Simulation summary

| formula | space group | system | method | remark | result | experiment |
|---|---|---|---|---|---|---|
| ordered HgS$_{0.25}$Te$_{0.75}$ | R3m | - | Stillinger-Weber (force field) | without LO-TO splitting | top optical phonon 315 cm⁻¹ | - |
| FePtNi2 | P4/mmm | - | HSE06 hybrid DFT | - | calculated band gap 0.00 eV | - |
| L11 PtCu | R$\bar{3}$m | - | DFT (PBEsol) | - | resistivity from phonons at 300 K (in the basal plane) 2.735 μΩ cm; resistivity from phonons at 300 K (along c) 4.844 μΩ cm; electron-phonon coupling constant λ 0.145; electrons' mean free path at 300 K 28.35 nm | - |
| Cs2O8IBr | I-4m2 | - | HSE06 hybrid DFT | - | highest zone-centre vibration of the computed cell 925.5 cm⁻¹ | - |
| Ir$_{3}$NiSi$_{2}$ | P$\bar{4}$m2 | - | DFT-LDA | - | density of states within about 0.4 eV of the Fermi level 0.606 states/eV per atom | - |
| BeZn3S4 | R3m | - | ωB97X | doubtful: differences from other cells or methods may come from unequal k-meshes, smearings or other settings | calculated band gap 9.07 eV | - |
| InAl$_{3}$PAs$_{3}$ | Pmm2 | -2% [010] uniaxial strain | GFN1-xTB (tight binding) | - | volume 22.7 Å³ per atom | - |
| Zr$_{2}$Ni$_{2}$Si | Immm | - | DFT (PBEsol) | - | energy of formation -0.73 eV per atom | - |
| NiWF$_{6}$ | R$\bar{3}$ | - | DFT-LDA | - | energy of formation -2.48 eV per atom | - |
| Pt$_{8}$NiPd | P4/m | - | r2SCAN meta-GGA | doubtful: the run may have ended in a false, metastable or unconverged electronic or spin state | net moment 0.30 μB per atom | - |
| MgLuNO | P4/mmm | - | DFT (PBEsol) | - | calculated band gap 0.73 eV | - |
| Cs$_{2}$AuH$_{5}$ | I4mm | - | PBEsol+D3 | - | bulk modulus 14 GPa | - |
| Mg$_{2}$CuAlSe$_{4}$ | I$\bar{4}$2m | - | DFT (PBEsol) | - | mean electron mass 0.15 electron masses | - |
| chalcopyrite CuAlS$_{2}$ | - | at p = 8 GPa | DFT (PBEsol) | without LO-TO splitting | top optical phonon 485 cm⁻¹ | CuAlS2 (I-42d) at ambient pressure: highest zone-centre phonon 446 cm⁻¹ (single crystal, 300 K, Raman scattering) |
| In$_{2}$Al$_{2}$PSb$_{3}$ | R3m | ε$_{biax}$ = -2% in the (0001) plane | r2SCAN meta-GGA | without LO-TO splitting | top optical phonon 415 cm⁻¹ | - |
| LiKPdH$_{2}$ | I4mm | - | DFT (PBEsol) | - | volume 15.7 Å³ per atom | - |
| BaPtGa$_{2}$ | R$\bar{3}$m | - | PET-OMat-S (machine-learned potential) | - | lowest optical phonon at the zone centre (negative if imaginary) 52.16 cm⁻¹ | - |
| Na3InI3Cl3 | P1 | - | r2SCAN meta-GGA | - | mean distance from I to its 4 nearest neighbours 3.221 Å | - |
| RuNiSi$_{2}$ | P4mm | - | DFT (PBEsol) | - | lowest optical phonon at the zone centre (negative if imaginary) 161.8 cm⁻¹; resistivity from phonons at 300 K (in the basal plane) 64.40 μΩ cm; resistivity from phonons at 300 K (along c) 43.09 μΩ cm; electron-phonon coupling constant λ 0.868; electrons' mean free path at 300 K 6.960 nm | - |
| ordered SnS$_{0.8}$Te$_{0.2}$ | C2/m | - | r2SCAN meta-GGA | - | volume 26.2 Å³ per atom | - |
| NbW$_{4}$Mo | C2/m | at p = 6 GPa | r2SCAN meta-GGA | - | lowest optical phonon at the zone centre (negative if imaginary) 153.9 cm⁻¹ | - |
| BaBi$_{2}$O$_{6}$ | P$\bar{3}$1m | - | DFT-LDA | - | volume 16.9 Å³ per atom | - |
| Ba2CuO3 | Immm | -0.5% uniaxial strain along [001] | r2SCAN+rVV10 | - | calculated band gap 0.00 eV | - |
| In3Al2As5 | R3m | +4.5% uniaxial strain along [0001] | DFT (PBEsol) | - | lowest optical phonon at the zone centre (negative if imaginary) 33.91 cm⁻¹ | - |